Simulation summary

tetragonal CuCd2GaS4 (space group I-42m), under biaxial strain of -3.6% in the (100) plane, other dimensions fixed by DFT (PBE) => avg. NN distance rNN 2.336 Å, longest S–X distance (X = first-shell neighbor) 2.491 Å
tetragonal In2NAs (space group P-4m2) by DFT (PBEsol) => volume per atom 21.1 Å³/atom
TiSi4C5 (space group R3m) by GFN1-xTB (tight binding) => CBM effective mass 2.22 m_0
orthorhombic BaSrZr2O6 (space group Imm2), biaxial ε∥ = -2%, (010) plane by rigid-ion Morse (force field) => strain-induced change in total energy 16.43 meV atom⁻¹, average of the two in-plane principal stresses (tension taken as positive) -9.507 GPa
orthorhombic GeSi4C4Sn (space group Imm2), biaxial ε∥ = +2%, (001) plane by DFT-LDA => density of states N(E) averaged over approximately EF ± 0.2 eV 0.093 states/eV per atom, average of the two in-plane principal stresses (tension taken as positive) 5.667 GPa
rhombohedral Li2ZrWO6 (space group R3), biaxial ε∥ = -1%, (0001) plane by HSE06@PBE => theoretical Eg^dir 5.125 eV
tetragonal MnCoNiAl (space group P4mm) by SevenNet-l3i5 (machine-learned potential) => elastic stiffness constant C44 89.02 GPa, Poisson's ratio (Voigt–Reuss–Hill average) 0.370
monoclinic Sn2Ge2SeTe3 (space group Cm) by r2SCAN meta-GGA (remark: doubtful) => CBM effective mass 0.19 m_0
trigonal Ge2SbAsTe5 (space group P3m1), under biaxial strain of +1.5% in the (0001) plane, other dimensions fixed by DFT-LDA => theoretical band gap Eg 0.24 eV
tausonite (strontium titanate), same cell size and shape as CaTiO3 by GW (G₀W₀@PBE) => theoretical band gap Eg 3.33 eV [experimental value: unstrained SrTiO3 (Pm-3m): band gap = 3.2 eV (powder, photoelectrochemical photocurrent spectrum)]
cubic manganese (space group Fm-3m) by DFT-LDA => bulk elastic modulus 332 GPa [experimental value: Mn (cubic, I-43m): bulk modulus = 125 GPa (293 K, adiabatic)]
tetragonal CaCdF4 (space group P4/mmm), biaxial ε∥ = -1.6%, (100) plane by MS2 => hole effective mass mh* harmonically averaged over directions 2.027 m_0